{"compound": "CsAu₂Cl₃", "space_group": "Cmcm", "method": "optB88-vdW", "remark": "doubtful", "hole mass (harmonic mean over directions) [m_e]": 1.603}
{"compound": "Al₃As₂Sb", "space_group": "P3m1", "method": "PW91", "remark": "doubtful: it includes the strain energy of another functional's geometry", "formation energy [eV per atom]": -0.38}
{"compound": "CaTiMoO₆", "space_group": "P312", "method": "MACE-MPA-0 (machine-learned potential)", "volume [Å³ per atom]": 13.1}
{"compound": "K₂TaNbO₆", "space_group": "Pm", "system": "ε_biax = -4.5% in the (001) plane", "method": "DFT-PBEsol", "mean electron effective mass [electron masses]": 0.43}
{"compound": "Co₃Ni₄Sn₄", "space_group": "P3m1", "method": "DFT-PBEsol", "volume [Å³ per atom]": 14.1}
{"compound": "InSbO2Se2", "space_group": "Cmmm", "method": "MACE-MPA-0 (machine-learned potential)", "remark": "doubtful: it relaxed to a cell whose proportions differ from the given one's by over 8%", "lowest optical phonon at the zone centre (negative if imaginary) [cm⁻¹]": 19.97}
{"compound": "wurtzite AlN", "space_group": "P63mc", "method": "SCAN", "formation energy [eV per atom]": -1.71, "experiment": "formation enthalpy -318.6 kJ/mol (hexagonal)"}
{"compound": "MnSe", "space_group": "R3̄m", "method": "DFT-PBE", "volume [Å³ per atom]": 19.7, "experiment": "MnSe (P63mc): volume 24.70 Å³/atom (diffraction)"}
{"compound": "antifluorite Mg₂Ge", "space_group": "Fm3̄m", "method": "DFT-r2SCAN", "shear modulus (Hill average) [GPa]": 49.35, "Young's modulus (Hill average) [GPa]": 114.5, "elastic constant C11 [GPa]": 124.3, "elastic constant C12 [GPa]": 22.13, "elastic constant C44 [GPa]": 48.22, "experiment": "shear modulus 46.9 GPa (single crystal, isotropic average of measured single-crystal elastic constants), C11 117.9 GPa, C12 23 GPa (sound velocities), C44 46.5 GPa (sound velocities)"}
{"compound": "HfPtTe₄", "space_group": "P2/m", "system": "under 4 GPa pressure", "method": "r2SCAN+D3(BJ)", "volume [Å³ per atom]": 26.1}
{"compound": "KH", "space_group": "Fm-3m", "method": "DFT-PBEsol", "mean electronic relative permittivity": 2.846, "long-wavelength refractive index (mean over directions)": 1.687, "birefringence (extraordinary less ordinary index)": 0.000, "experiment": "refractive index 1.453 (at 589 nm, 298 K)"}
{"compound": "beta-quartz SiO₂", "system": "ε_biax = -1% in the (0001) plane", "method": "PBE+D3(BJ)", "volume [Å³ per atom]": 13.7, "experiment": "unstrained SiO2 (P6222): volume 13.23 Å³/atom (diffraction)"}
{"compound": "Nb₃SnS₈", "space_group": "P4̄m2", "method": "PET-OMat-S (machine-learned potential)", "remark": "without LO-TO splitting", "highest zone-center phonon frequency [cm⁻¹]": 371}
{"compound": "CaMgZn₄As₄", "space_group": "P2/m", "system": "[100]–[010] shear strain: +1.5%", "method": "PET-MAD-S 1.6+D3(BJ) (machine-learned potential)", "remark": "without LO-TO splitting", "highest zone-center phonon frequency [cm⁻¹]": 235}
{"compound": "Cs₆CuAgO₂", "space_group": "P6̄m2", "system": "ε_biax = -0.5% in the (0001) plane", "method": "DFT (LDA)", "theoretical smallest direct gap [eV]": 1.469}
{"compound": "Fe₂CoPt", "space_group": "P4mm", "method": "MACE-MPA-0 (machine-learned potential)", "formation energy [eV per atom]": -0.10}